First-principles data

formula  space group  case  theory  remark  result  observed
YNbO₄ (yttrium niobate)  P2/c  uniaxial [100] strain of +1.2%  r2SCAN meta-GGA  -  atomic volume 12 Å^3/atom  unstrained YNbO4 (C2/c): volume 12.22 Å³/atom (diffraction)
Co₂C (dicobalt carbide)  Pnnm  uniaxial [100] strain of -2.4%  r2SCAN+rVV10  -  DOS within ~0.2 eV of EF 0.828 states/eV per atom; E(ε) − E(0) 3.752 meV atom⁻¹; uniaxial stress (+ tensile, − compressive) -5.575 GPa  -
ZnO (zinc oxide)  -  -  r2SCAN meta-GGA  -  maximum zone-centre phonon frequency ω_max of the modelled cell 544.1 cm⁻¹  -
BeO (beryllium oxide)  Pm3̄n  -  DFT-LDA  -  atomic volume 8 Å^3/atom  BeO (P63mc): volume 6.90 Å³/atom (diffraction)
Mn₂FeZn  P4/mmm  -  RPA@PBEsol  doubtful: it includes the strain energy of another functional's geometry  E_f 0.1 eV per atom  -
YNiLiSi₂  I4̄m2  -  MACE-MPA-0 (machine-learned potential)  -  minimum optical phonon frequency ω_min at the Γ point (imaginary modes negative) 139.1 cm⁻¹  -
Ir₄PdAuZn₆  I4/mmm  -  PET-MAD-S 1.6 (machine-learned potential)  -  minimum optical phonon frequency ω_min at the Γ point (imaginary modes negative) 53.85 cm⁻¹  -
Ti₃Cd  P6₃/mmc  -  MS-PBEl  -  theoretical band-gap energy 0.0 eV  -
TiNbMoRu  F4̄3m  -  AM05  -  atomic volume 15 Å^3/atom  -
beta-magnesium pyrophosphate  C2/m  -  HSE06 hybrid DFT  -  theoretical min. direct gap 7.815 eV  -
InSb (indium antimonide)  -  -  DFT (PBEsol)  -  atomic volume 35 Å^3/atom  volume 33.98 Å³/atom (diffraction)
HfZrSi  P6₃/mmc  -  PET-OMat-S (machine-learned potential)  -  atomic volume 19 Å^3/atom  -
Nb4C3N  Fmm2  -  MACE-MPA-0 (machine-learned potential)  -  isotropic aggregate VS 3.346 km/s; Debye temperature from elastic constants 497.1 K  -
Sr₂Sc₂O₂S₃  C2/m  -  DFT (PBEsol)  -  theoretical band-gap energy 1.7 eV  -
Zr₂Pt₂GeSn  R3m  -  r2SCAN meta-GGA  -  atomic volume 21 Å^3/atom  -
VCo₃Al₂  P4/mmm  uniaxial strain ∥ [001]: +2.4%, transverse dimensions constant  HISS  doubtful  E(ε) − E(0) 1.462 meV atom⁻¹; uniaxial stress (+ tensile, − compressive) 2.477 GPa  -